Computed values

Calculations on NbO8Ti2W [Cm] with PET-MAD-S 1.6 (machine-learned potential) (remark: without LO-TO splitting) yield a top optical phonon of 823 cm⁻¹.

Calculations on MgZnSe2 [P3m1] (-1.6% biaxial strain in the (0001) plane) with PET-OMAD-S+D3(BJ) (machine-learned potential) yield an energy relative to the unstrained cell of 3.761 meV/atom and a mean in-plane stress, positive in tension of -1.648 GPa.

With DFT (PBE), we obtain for Ni6Pr2Pt3 [R-3c] (remark: 4f levels left out) a calculated gap between filled and empty bands at the mesh's k-points, which can be wider than the band gap (0 if under 0.1 eV) of 0.00 eV.

With DFT-LDA, we obtain for a freestanding sheet of GeSSeSn a lattice constant a of 3.902 Å, a lattice constant b of 4.255 Å, a mean distance to the nearest neighbour of 2.520 Å and a height between the outermost atoms of 2.642 Å.

Calculations on Al4F3N3 [C2] (-2% (001) biaxial strain) with PET-OMAD-S+D3(BJ) (machine-learned potential) yield a volume of 9.3 Å³ per atom.

Calculations on SnSiO4 [Cmmm] (+1% biaxial strain in the (010) plane) with DFT (PBE) yield a lattice constant a of 6.393 Å, a lattice constant b of 6.489 Å, a lattice constant c of 3.007 Å, a density of 5.612 g/cm³, a mean distance to the nearest neighbour of 1.874 Å and a shortest distance from Si to its first shell of neighbours of 1.804 Å.

With DFT (PBEsol), we obtain for HfZr2TiN4 [C2/m] a density of states within about 0.2 eV of the Fermi level of 0.361 states/eV per atom.

With SevenNet-0 (machine-learned potential), we obtain for GePt8Si7 [Cm] (remark: without LO-TO splitting) a top optical phonon of 360 cm⁻¹.

Calculations on 1T-hafnium diselenide [P-3m1] with vdW-DF2 yield a lowest optical phonon at the zone centre (negative if imaginary) of 66.26 cm⁻¹.

Calculations on NiPtSi2 [Pmn21] (uniaxial [010] strain of +1%, laterally clamped) with AM05 yield a density of states within about 0.2 eV of the Fermi level of 0.263 states/eV per atom.

Calculations on Cu3MgO4 [P4mm] (constrained to the MgSn3O4 lattice) with revTPSS yield a density of states within about 0.2 eV of the Fermi level of 0.312 states/eV per atom.

With PET-OMat-S (machine-learned potential), we obtain for Ga2AlAsSb2 [P3m1] an elastic constant C44 of 27.57 GPa.

With SevenNet-l3i5 (machine-learned potential), we obtain for Co5Fe3 [Amm2] a volume of 11.2 Å³ per atom.

Calculations on GeIr2Si [P21] (+1.5% (001) biaxial strain) with PBE+rVV10L (remark: doubtful) yield a density of states within about 0.2 eV of the Fermi level of 0.126 states/eV per atom.

With DFT (PBEsol), we obtain for nickel cobalt sulfide [Fd-3m] (uniaxial [001] strain of +1.5%) a density of states within about 0.4 eV of the Fermi level of 0.529 states/eV per atom, an energy relative to the unstrained cell of 1.700 meV/atom and a uniaxial stress, positive in tension of 2.664 GPa.

Calculations on CN5V6 [P2/m] with optB86b-vdW yield a density of states within about 0.4 eV of the Fermi level of 0.805 states/eV per atom.

With DFT (r2SCAN), we obtain for scandium monosulfide [Fm-3m] (constrained to the LaS lattice) a density of states within about 0.2 eV of the Fermi level of 0.952 states/eV per atom, a mean Fermi velocity of 4.465 10⁵ m/s, a shear modulus (Hill average) of 11.51 GPa, a Young's modulus (Hill average) of 24.55 GPa, an elastic constant C11 of 14.49 GPa and an elastic constant C12 of 6.93 GPa.

Calculations on zinc germanium phosphide [I-42d] (constrained to the SnGeP2 lattice) with DFT-LDA yield a density of states within about 0.2 eV of the Fermi level of 0.273 states/eV per atom.

Calculations on HfO8Ta2Zr [Pm] with DFT (r2SCAN) yield a density of states within about 0.4 eV of the Fermi level of 0.402 states/eV per atom.

With DFT (PBEsol), we obtain for ScNbGa2Sb2 [Amm2] (+2.4% biaxial strain in the (001) plane, other dimensions held) a calculated band gap of 0.00 eV.

With DFT (PBE), we obtain for Hf2ZrSiO8 [Cmm2] a calculated smallest direct gap of 2.610 eV.

With DFT-LDA, we obtain for Mo3S8W [Imm2] (+1.5% (010) biaxial strain) a volume of 17.3 Å³ per atom.

Calculations on AlCo3 [Pmmn] with DFT (PBEsol) yield a net moment of 0.90 μB per atom.

With DFT (PBE), we obtain for Al6NbW [P4/mmm] a density of states within about 0.2 eV of the Fermi level of 0.414 states/eV per atom.

With DFT-LDA, we obtain for CKPTi2 [P4mm] (-2.25% (110) biaxial strain) (remark: without LO-TO splitting) a top optical phonon of 637 cm⁻¹.

Experiment gives BaSiN2 (Cmce) an optical gap of 4.1 eV (roughly, at an unstated temperature). Calculations on BaSiN2 [R3m] with HSE06@PBE yield a calculated smallest direct gap of 2.280 eV.

With DFT (PBEsol), we obtain for Mg5Sn2O7 [C2/m] (on the lattice of Mg5Zn2O7) a hole mass (harmonic mean over directions) of 0.659 m_e.

Calculations on CsCu3S2 [P-3m1] with WC yield a calculated smallest direct gap of 1.671 eV.

Calculations on Cd5S2Se2Te [I-4m2] with Stillinger-Weber (force field) yield an elastic constant C44 of 35.46 GPa, a Poisson's ratio (Hill average) of 0.260, a longitudinal speed of sound in a polycrystal of 4.139 km/s, a transverse speed of sound in a polycrystal of 2.359 km/s and an elastic Debye temperature of 258.2 K.

Calculations on Y2Zr2O5Se2 [I4/mmm] (at 4 GPa) with LAK yield a calculated band gap of 2.17 eV.

Calculations on Hg2ZnTe3 [C2] (-1% biaxial strain in the (001) plane) with GLLB-SC (remark: doubtful) yield a hole mass (harmonic mean over directions) of 0.547 m_e.

Calculations on HfSi4Ti3 [P21/m] with PET-OMat-S (machine-learned potential) yield an energy of formation of -0.77 eV per atom.